Crystal; Symmetry; System; measured; Theory; Remark; Result
ThZrCl8; I-4m2; -; -; r2SCAN+rVV10; -; "density 4.06 g/cm³; energy above competing phases 59 meV/atom; cohesive energy 4.60 eV/atom"
OsSrOF4; C2/c; -; -; r2SCAN meta-GGA; -; volume 15.9 Å³ per atom
Cu2Ac2O5; P42/mmc; -; -; r2SCAN meta-GGA; -; energy of formation -2.35 eV per atom
aluminium cyclohexaphosphate (AlP3O9); -; -; AlP3O9 (phase not stated): density = 2.779 g/cm³ (298 K, tetragonal); r2SCAN+rVV10; -; "density 2.42 g/cm³; energy above competing phases 12 meV/atom; cohesive energy 5.66 eV/atom"
CaTiF6; Fm-3m; -; CaTiF6 (R-3m): volume = 16.99 Å³/atom (diffraction); HSE06 hybrid DFT; -; volume 17.6 Å³ per atom
SmLaSb; I4/mmm; -; -; r2SCAN meta-GGA; 4f moments left out; net moment 0.12 μB per atom
MnLi2Cl4; Imma; -; -; r2SCAN meta-GGA; -; "largest atomic moment 4.43 μB; magnetisation 0.00 T; lead of parallel spins over the best other order -3 meV per magnetic atom"
TiFe2NiO6; R-3; -; -; r2SCAN+rVV10; -; net moment 0.00 μB per atom
PdK2Br2Cl2; C2; -; -; an optimally tuned hybrid (PBE-based); -; "tuned share of exact exchange at short range 45.4 %; spread of the Wannier function that it's tuned on 1.68 Å²"
KNaAg2C2O6; Cm; gap: HSE06, wavelength: 589, thickness: 500; -; r2SCAN with independent particles and HSE06's gap, where absorption reaches 1 per μm; by direct transitions alone, 0.07 eV above the indirect gap; photon energy at which absorption reaches 1 per μm 2.98 eV
Hf3Ru2Pt7; P4/mmm; -; -; r2SCAN meta-GGA; -; bulk modulus 252 GPa
CuPd4Fe2Li; R-3m; -; -; r2SCAN meta-GGA; -; volume 13.5 Å³ per atom
BaF2; P42/mnm; -; -; HSE06 hybrid DFT; -; net moment 0.00 μB per atom
Cr2CoBr6; Pnn2; -; -; r2SCAN+U+rVV10; -; net moment 0.56 μB per atom
Si2O3Br2; P321; -; -; HSE06 hybrid DFT; -; calculated band gap 6.21 eV
Ir4GdB; Cmmm; -; -; r2SCAN meta-GGA; -; "largest atomic moment 7.02 μB; magnetisation 0.88 T; size of the spin polarisation at Fermi level 7 %; lead of parallel spins over the best other order 6 meV per magnetic atom"
MoLaN3; R3c; -; -; r2SCAN+D4; -; energy of formation -1.17 eV per atom
RhTa3B4; Pmmm; -; -; DFT (PBE); -; energy of formation -0.70 eV per atom
FrTlLu2Se4; P2/m; -; -; HSEsol; -; "calculated least direct gap 2.41 eV; density 7.75 g/cm³; energy above competing phases 19 meV/atom"
GdCmO3; P-3m1; -; -; r2SCAN meta-GGA; -; "largest atomic moment 6.84 μB; magnetisation 0.00 T; lead of parallel spins over the best other order -17 meV per magnetic atom"
OsZrTe; F-43m; -; -; r2SCAN meta-GGA; -; energy of formation -0.55 eV per atom
NH4GeCl3; R3m; -; -; r2SCAN+D4; -; net moment 0.00 μB per atom
Fe2LiSbO6; Fdd2; -; -; r2SCAN+U; -; "density 5.16 g/cm³; energy above competing phases 145 meV/atom"
Cu2TlO2; Imma; -; -; HSE06+D3; -; "largest atomic moment 0.69 μB; magnetisation 0.16 T; lead of parallel spins over the best other order 3 meV per magnetic atom"
ZrI2; Pmn21; -; -; r2SCAN+rVV10; -; "density 5.94 g/cm³; cohesive energy 4.01 eV/atom"
alpha-HfNBr; -; -; -; vdW-DF3-opt2; -; energy of formation -1.76 eV per atom
Cu2Pt5Mn3; P4/m; -; -; r2SCAN meta-GGA; -; energy of formation -0.54 eV per atom
Sn2InCsTe6; P1; -; -; HSEsol; -; volume 38.9 Å³ per atom
γ-LiBO2; -; -; LiBO2 (P21/c): optical gap = 7.56 eV (vacuum-UV transmission cutoff); DD-RSH-CAM; -; calculated band gap 11.68 eV
ScWC2; R-3m; -; -; DFT (PBE); -; volume 11.2 Å³ per atom
GdLa2As2; P-3m1; -; -; r2SCAN meta-GGA; -; "largest atomic moment 7.08 μB; magnetisation 0.00 T; size of the spin polarisation at Fermi level 0.0 %; lead of parallel spins over the best other order -11.1 meV per magnetic atom"
ThRuP; P-6m2; -; -; r2SCAN+rVV10; -; "density 10.27 g/cm³; cohesive energy 6.62 eV/atom; states at Fermi level 0.765 per eV per atom"